First-principles data

1. Li4GeS4 in Pnma: r2SCANh calculated least direct gap 3.71 eV, density 2.27 g/cm³, energy above competing phases -23 meV/atom [experiment: band gap 4.13 eV (orthorhombic), density 2.248 g/cm³ (orthorhombic, X-ray density)]
2. SnAuRb2 in I-4c2: HSE calculated least direct gap 1.15 eV, calculated band gap with spin-orbit coupling 1.07 eV
3. NbFeAgLiO5 in C2: HSE calculated least direct gap 3.03 eV
4. Al2MgSbAsSe4 in P3m1: HSE calculated least direct gap 1.88 eV
5. Ge3O5 in P2_1/c: r²SCAN calculated least direct gap 2.50 eV
6. wurtzite InSb in P63mc: HSE calculated least direct gap 0.37 eV [experiment: InSb (zinc blende, F-43m): band gap 0.23 eV (literature experimental data extrapolated to 0 K)]
7. Ag2MgGeS4 in Pmn21: HSE calculated least direct gap 2.21 eV
8. ZrCr2NiO6 in P-3m1: r2SCAN+U calculated least direct gap 2.23 eV
9. MgLiCsH4 in P6_3: r²SCAN calculated least direct gap 4.76 eV
10. TcMoO5 in P-62m: r2SCAN+U calculated least direct gap 0.29 eV
11. RuNa4O5 in C2: r²SCAN calculated least direct gap 1.02 eV
12. Mg3SbN in P6_3/mmc: HSE calculated least direct gap 0.60 eV, calculated band gap with spin-orbit coupling 0.31 eV [experiment: Mg3SbN (Pm-3m): smallest direct gap 1.3 eV (film, 295 K, optical absorption onset)]
13. Fr2AgInCl6 in Fm-3m: HSEsol calculated least direct gap 2.35 eV, density 5.13 g/cm³, energy above competing phases -12 meV/atom
14. ScCaSrO3Cl in P4/nmm: HSE calculated least direct gap 5.86 eV
15. TiP3N6 in C2/c: r2SCAN+rVV10 calculated least direct gap 0.66 eV
16. AlPO4 in Pnma: HSE calculated least direct gap 7.70 eV
17. Ba2ZnZrS5 in Pmc21: r²SCAN calculated least direct gap 1.54 eV
18. MoZn3O6 in R3: HSE calculated least direct gap 3.23 eV
19. NaPb3PmO5 in P-1: r²SCAN (remark: 4f levels left out) calculated least direct gap 2.86 eV
20. K2Na7Sb3 in P63/mmc: HSEsol calculated least direct gap 0.98 eV, calculated band gap with spin-orbit coupling 0.79 eV, density 2.68 g/cm³, energy above competing phases 7 meV/atom
21. MnGaO5B in P2_1/c: r2SCAN+U calculated least direct gap 1.69 eV
22. Bi2PtO6 in P21/c: r2SCAN+rVV10 calculated least direct gap 0.33 eV
23. W2SrO7 in P2_1/c: r²SCAN calculated least direct gap 3.39 eV
24. NbFeMnBa4SbO12 in P4_2mc: HSE calculated least direct gap 2.90 eV